DFT results

## GeHF3 [P63], at 8 GPa
r2SCAN+rVV10 results
remark: doubtful
average electron effective mass: 2.93 m₀

## C₂Cl₂FNS [P2₁2₁2₁, #19], +2.4% biaxial strain in the (001) plane
rVV10 results
average electron effective mass: 2.73 m₀

## Sr₃TiGeO₇ [I4mm, #107], on the lattice of Sr3TiSnO7
HSEsol results
average electron effective mass: 0.63 m₀

## C11H12FIN4O3 [P1], at 2 GPa
r2SCAN+rVV10 results
remark: doubtful
average electron effective mass: 1.59 m₀

## PbLaBiZrO₆ [R3, #146]
vdW-DF2 results
average electron effective mass: 0.99 m₀

## Ba₆SnO₈ [Fm-3m, #225]
r2SCAN results
average electron effective mass: 0.43 m₀

## CH7Ga3O [P-1], -3.6% biaxial strain in the (010) plane, other dimensions held
r2SCAN+D3(BJ) results
remark: doubtful
average electron effective mass: 1.14 m₀

## Li₂CdGeSe₂Te₂ [Fmm2, #42]
r2SCAN results
average electron effective mass: 0.27 m₀

## Au₂GeSe₃ [Cmc2₁, #36]
PBEsol results
average electron effective mass: 0.27 m₀

## K₃TaSeTe₃ [Cm, #8], Cm order with 44% unlike pairs
PBEsol results
average electron effective mass: 0.97 m₀

## MgPb₂ZnS₄ [I-4, #82], at 1 GPa
PBEsol results
remark: doubtful
average electron effective mass: 0.47 m₀

## RbKNaSb [P-3m1, #164]
TASK results
average electron effective mass: 0.27 m₀

## Cu₂ZnHfS₄ [I-4, #82]
r2SCAN results
average electron effective mass: 0.58 m₀

## MgPb₃TeS₂Se [P1, #1], at 1.5 GPa
PBEsol results
remark: doubtful: the gap is so narrow that the bands may be inverted
average electron effective mass: 0.22 m₀

## NaBe₂Zn₂P₃ [R3m, #160], R3m order with 67% unlike pairs
r2SCAN results
average electron effective mass: 0.39 m₀

## Ag₂Bi₂ZrO₄Se₂ [I4/mmm, #139], +1.5% biaxial strain in the (001) plane, other dimensions held
mBJ results
average electron effective mass: 0.28 m₀

## Mg₂ZnCdO₄ [P-1, #2]
r2SCAN results
average electron effective mass: 0.27 m₀

## Hg2Be3Se3Te2 [Cm], -1% uniaxial strain along [010]
PBEsol results
average electron effective mass: 0.11 m₀

## Sc₂In₂AlN₅ [R3m, #160], at 20 GPa
SCAN results
average electron effective mass: 0.63 m₀

## MgGaSiN₃ [Cc, #9], +2% biaxial strain in the (001) plane
HSE06 results
average electron effective mass: 0.31 m₀

## LiIrSi₂O₆ [R3, #146]
vdW-DF3-opt1 results
average electron effective mass: 0.69 m₀

## COTe [R3m, #160], +1% uniaxial strain along [11-20]
optB88-vdW results
remark: doubtful
average electron effective mass: 1.02 m₀

## C₇H₇NO₂S₄ [P2₁/c, #14], at 3 GPa
HSE06+D3 results
remark: doubtful
average electron effective mass: 2.61 m₀

## BiAt₃ [R-3, #148]
rev-vdW-DF2 results
average electron effective mass: 0.32 m₀

## CO₂-I, at 1.5 GPa
MS2 results
average electron effective mass: 0.70 m₀

## Mg2P2O7 [P21/c], on the lattice of Fe2P2O7
PBEsol+U results
average electron effective mass: 0.45 m₀

## Li4Sr4As3P [Pm], at 3 GPa
PBEsol+D3(BJ) results
average electron effective mass: 0.52 m₀

## BaNiF6 [R-3m], +3% biaxial strain in the (0001) plane
AM05 results
remark: doubtful
average electron effective mass: 2.42 m₀

## OsO₄ [I-42m, #121]
r2SCAN+D3(BJ) results
average electron effective mass: 1.88 m₀

## Bi₂O₂Se [I4/mmm, #139], -2.4% uniaxial strain along [100], other dimensions held
r2SCAN results
average electron effective mass: 0.19 m₀
experiment: unstrained Bi2O2Se (body-centred tetragonal, I4/mmm): electron mass 0.14 m_e (single crystal, in the basal plane, 10 K, ARPES)

## orthorhombic BaSi2 [Pnma]
r2SCAN results
average electron effective mass: 0.40 m₀

## Li3N [P6/mmm]
LDA results
average electron effective mass: 0.36 m₀